Ti4CN3 [Pm-3m]
functional: PET-OMat-S (machine-learned potential)
cell volume per atom: 10 Å^3/atom

MoWO6 [P4/mmm]
functional: DFT (PBEsol)
cell volume per atom: 14 Å^3/atom

Sn2CSe6 [C222], at p = 4.5 GPa
functional: PET-OMat-S+D3(BJ) (machine-learned potential)
cell volume per atom: 29 Å^3/atom

TiMoS3Te [P3m1]
functional: PBE+D3(BJ)
mean density of states in a window of roughly ±0.2 eV centred on EF: 0.626 states/eV per atom
spin polarisation in the vicinity of the Fermi level: 30.86 %
maximum spin magnetic moment on a single atom: 0.154 μ_B

HfNb5CN5 [P4mm]
functional: PET-OMat-S (machine-learned potential)
ΔHf: -1.0 eV atom⁻¹

ε-InSe [P-6m2]
functional: r2SCAN+D3(BJ)-ATM
incompressibility: 26 GPa
observed: InSe (γ, R3m): bulk modulus = 24 GPa (single crystal, single-crystal XRD)

Ta2YLuO8 [P2]
functional: mBJ
calculated band gap: 5.3 eV

NbS2, sheet
functional: WC
mean density of states in a window of roughly ±0.2 eV centred on EF: 0.828 states/eV per atom

Li2NiCuO4 [I-4m2]
functional: DFT (PBEsol)
cell volume per atom: 8 Å^3/atom

Ga8P3As3Sb2 [Pm], [001]–[010] shear strain: +5.4%
functional: r2SCAN meta-GGA
E_strain: 7.782 meV/atom
shearing stress: 1.993 GPa

Y2Sc3N5 [C2/m], -1.5% uniaxial strain along [100]
functional: DFT (PBEsol)
maximum first-shell Y–neighbour separation r_max: 2.429 Å
average strain perpendicular to the loading direction: 0.308 %

PtS2 [P-3m1]
functional: PBE+D3(BJ)
cell volume per atom: 17 Å^3/atom
observed: volume = 18.26 Å³/atom (diffraction)

AlInNSb [P3m1]
functional: MACE-MPA-0 (machine-learned potential)
single-crystal elastic constant C44: 24.57 GPa

Bi2Pt3Se2 [I213]
functional: MACE-MPA-0 (machine-learned potential)
ΔHf: -0.3 eV atom⁻¹

Al4GaBN6 [Cm], at p = 3 GPa
functional: PET-MAD-S 1.6 (machine-learned potential)
cell volume per atom: 10 Å^3/atom

2H-SnS2 [P-3m1]
functional: PET-OMAD-S+D3(BJ) (machine-learned potential)
cell volume per atom: 21 Å^3/atom